orthorhombic In3AlP3As (space group Amm2, No. 38) | DFT (PBE) | near-Fermi-level density of states (DOS, window half-width ≈ 0.2 eV): 0.495 states/eV per atom
Mo3ReS6Se2 (space group P3m1) | DFT-LDA | near-Fermi-level density of states (DOS, window half-width ≈ 0.4 eV): 0.216 states/eV per atom
cubic Zn2PbO4 (space group Fd-3m, No. 227) | DFT (PBE) | volume: 12.6 Å^3/atom
CuAlTi2O6 (space group R3), -1.2% biaxial strain in the (0001) plane | r2SCAN meta-GGA | volume: 9.6 Å^3/atom
Tl3ClBr2 (space group P-6m2), +2.4% biaxial strain in the (0001) plane, other dimensions held | PET-MAD-S 1.6 (machine-learned potential) | frequency of the lowest Γ-point optical mode (negative values denote imaginary frequencies): 19.71 cm^-1
rhombohedral Al4NPAs2 (space group R3m, No. 160) | r2SCAN meta-GGA (remark: doubtful: it includes the strain energy of another functional's geometry) | enthalpy of formation: -0.59 eV atom⁻¹
cubic Cs2GeCl6 (space group Fm-3m, No. 225) | DFT-LDA | average ε∞: 3.053 | orientationally averaged refractive index in the long-wavelength limit: 1.747 | Δn (ne − no): 0.000 [experimental value: refractive index = 1.68 (I1_1, at 589 nm)]
Fe3TeO6 (space group R3), +0.75% uniaxial strain along [0001] | DFT (PBE) | average transverse strain: -0.285 %
tetragonal RuIn3 (space group P42/mnm, No. 136) | DFT (PBE) | volume: 23.1 Å^3/atom
tetragonal KMgScN2 (space group P-4m2, No. 115), uniaxially strained by +2.4% along [001] | DFT (PBEsol) | average transverse strain: -0.103 %
rhombohedral GeSi5N8 (space group R-3m, No. 166), biaxial ε∥ = -2%, (0001) plane | GFN1-xTB (tight binding) | strain-induced change in total energy: 12.91 meV per atom | avg. in-plane stress (+ = tension): -11.67 GPa
trigonal In2AlAs3 (space group P3m1, No. 156), at the lattice parameters of In2AlSb3 | B3LYP (remark: doubtful: the k-mesh, or the interpolation on it, may be too coarse) | calculated smallest direct gap: 0.661 eV
orthorhombic HfZrNb2O8 (space group Pmm2, No. 25), biaxial ε∥ = +0.75%, (001) plane | DFT (PBE) | volume: 11.2 Å^3/atom
monoclinic NiVTe4 (space group P21/m, No. 11), uniaxially strained by -1.2% along [010] | DFT (PBEsol) | near-Fermi-level density of states (DOS, window half-width ≈ 0.4 eV): 0.598 states/eV per atom | strain-induced change in total energy: 0.416 meV per atom | uniaxial stress (+ tensile, − compressive): -0.559 GPa
WZ InP | PBE0 | calculated smallest direct gap: 2.196 eV [experimental value: InP (P63mc): band gap = 1.42 eV (nanostructure, 300 K, photoluminescence)]
orthorhombic Zr2SiGe (space group Pmn21, No. 31), biaxial ε∥ = -3%, (001) plane | DFT-LDA | near-Fermi-level density of states (DOS, window half-width ≈ 0.2 eV): 0.263 states/eV per atom | strain-induced change in total energy: 33.53 meV per atom | avg. in-plane stress (+ = tension): -10.86 GPa
orthorhombic HfTi3O8 (space group C222, No. 21), uniaxially strained by +1.5% along [100] | DFT-LDA | average electron effective mass: 0.59 m_e
HfVNiSi4 (space group Cmcm) | DFT (PBE) | enthalpy of formation: -0.49 eV atom⁻¹
rhombohedral InAl3O6 (space group R3, No. 146) | DFT (PBEsol) | average electron effective mass: 0.36 m_e
cubic Hf3GeO8 (space group P-43m, No. 215) | vdW-DF (remark: doubtful) | directional harmonic mean hole mass ⟨1/mh*⟩⁻¹: 3.089 m_e
trigonal MgZn3O4 (space group P3m1, No. 156), +1% equibiaxial strain in (0001), other strain components zero | r2SCAN meta-GGA | average nearest-neighbor distance: 1.987 angstrom | shortest Zn–neighbor distance in the first coordination shell: 1.988 angstrom | first-shell Zn bond distance (max.): 2.001 angstrom
orthorhombic Nb2O5 (space group Pmmn, No. 59), biaxial ε∥ = +0.75%, (010) plane | r2SCAN+rVV10 | directional harmonic mean hole mass ⟨1/mh*⟩⁻¹: 2.165 m_e
tetragonal NaMnVF6 (space group P42nm, No. 102), biaxial ε∥ = -0.5%, (001) plane | CHGNet 0.3.0 (machine-learned potential) | strain-induced change in total energy: 0.175 meV per atom | avg. in-plane stress (+ = tension): -0.431 GPa
rhombohedral InFe3O6 (space group R3, No. 146), +2% equibiaxial strain in (0001), other strain components zero | DFT (PBEsol) | maximum spin magnetic moment on a single atom: 3.795 Bohr magnetons | avg. in-plane stress (+ = tension): 8.591 GPa
rhombohedral V2CO (space group R-3m, No. 166) | DFT-LDA | calculated bandgap energy: 0.00 eV
TiHf2S3Se3 (space group P3m1) | rev-vdW-DF2 | enthalpy of formation: -1.45 eV atom⁻¹
rhombohedral Sc2In2AlN5 (space group R3m, No. 160), uniaxially strained by -1.5% along [0001] | DFT (PBEsol) | average transverse strain: 0.307 %
tetragonal Cu2PbGeS4 (space group I-4, No. 82), biaxial ε∥ = +2.4%, (001) plane | PET-MAD-S 1.6 (machine-learned potential) | strain-induced change in total energy: 3.196 meV per atom | avg. in-plane stress (+ = tension): 0.973 GPa
zincblende SiC | DFT-LDA | calculated bandgap energy: 1.30 eV [experimental value: band gap = 2.2 eV (β (cubic, diamond-type))]
hexagonal SnMoTe4 (space group P-6m2, No. 187) | rev-vdW-DF2 | enthalpy of formation: -0.07 eV atom⁻¹
hexagonal Hf3Si3N8 (space group P-6, No. 174) | DFT (PBEsol) | average electron effective mass: 0.43 m_e
B20 NiSi, biaxial ε∥ = +1.2%, (001) plane | CHGNet 0.3.0 (machine-learned potential) | volume: 11.5 Å^3/atom [experimental value: unstrained NiSi (Pnma): volume = 12.10 Å³/atom (diffraction)]